Computed values

We ran DFT (PBEsol) on WRhAl (space group P3112) (remark: without LO-TO splitting) and found that its maximum zone-center phonon frequency (no LO-TO splitting) is 355 1/cm. We ran r²SCAN+D3(BJ) on orthorhombic perovskite yttrium indium oxide (+1.6% (010) biaxial strain) (remark: without LO-TO splitting) and found that its maximum zone-center phonon frequency (no LO-TO splitting) is 608 1/cm. When unstrained YInO3 (P63cm) is measured, the highest zone-centre phonon is 611 cm⁻¹ (powder, 295 K, Raman). We ran DFT (r2SCAN) on orthorhombic yttrium orthoaluminate (YAlO₃) (space group Imma) (remark: without LO-TO splitting) and found that its maximum zone-center phonon frequency (no LO-TO splitting) is 777 1/cm. When orthorhombic Ca₅TeSe₄ (space group Immm) (at 0.5 gigapascals) is calculated with DFT (PBEsol) (remark: without LO-TO splitting), the maximum zone-center phonon frequency (no LO-TO splitting) is 242 1/cm.